Cd<sub>4</sub>ZnTe<sub>5</sub> (Imm2), (100) facet, 6.9 Å film | GGA-PBE | ionisation energy: 5.28 eV
SnGeS2 (Pmc21), sheet, 2 layers | rVV10 (remark: doubtful) | ionisation energy: 4.46 eV
PbHgS<sub>2</sub> (R3m), (11-20) facet, 4.1 Å film | HSE06@PBE | ionisation energy: 5.74 eV
titanium orthosilicate (Imm2), (110) facet, 9.7 Å film | GGA-PBEsol | ionisation energy: 6.23 eV
wurtzite aluminum phosphide, (10-10) facet, 10.0 Å film | GGA-PBE | ionisation energy: 5.71 eV
beta-copper(I) chloride, (10-10) facet, 6.6 Å film | GGA-PBEsol | ionisation energy: 5.23 eV
Rb<sub>2</sub>CaHfSe<sub>4</sub> (C2/m), (010) facet, 10.1 Å film | GGA-PBEsol | ionisation energy: 3.99 eV
tantalum pentoxide (Pmmn), (010) facet, 19.5 Å film | GGA-PBEsol | ionisation energy: 5.64 eV
BiSbSe3 (R3m), sheet, 1 layer | PBE+D3(BJ) (remark: doubtful) | ionisation energy: 5.66 eV
orthorhombic tin selenide (Pnma), 2D sheet, 4 layers | r²SCAN+rVV10 | ionisation energy: 4.59 eV; vs experiment: SnSe (orthorhombic (GeS-type, Pnma)): ionisation energy = 4.92 eV ((100) face, XPS secondary cut-off)
In<sub>2</sub>TeSe, 2D sheet | HSE06@PBE (remark: doubtful) | ionisation energy: 5.82 eV
Ga<sub>2</sub>BAsSb<sub>2</sub> (Imm2), (100) facet, 7.9 Å film | DFT-LDA | ionisation energy: 4.57 eV
BP, (110) film, about 11 Å thick | DFT-LDA | ionisation energy: 5.74 eV
CsCaBr3 (P63/mmc), (10-10) surface, 13.4 Å film | GGA-PBEsol | ionisation energy: 6.11 eV
4H diamond (carbon) (P6<sub>3</sub>/mmc), (0001) facet, 16.5 Å film, hydrogen-capped | PW91 | ionisation energy: 3.37 eV
orthorhombic magnesium germanium nitride, (010) facet, 6.6 Å film | GGA-PBE | ionisation energy: 5.40 eV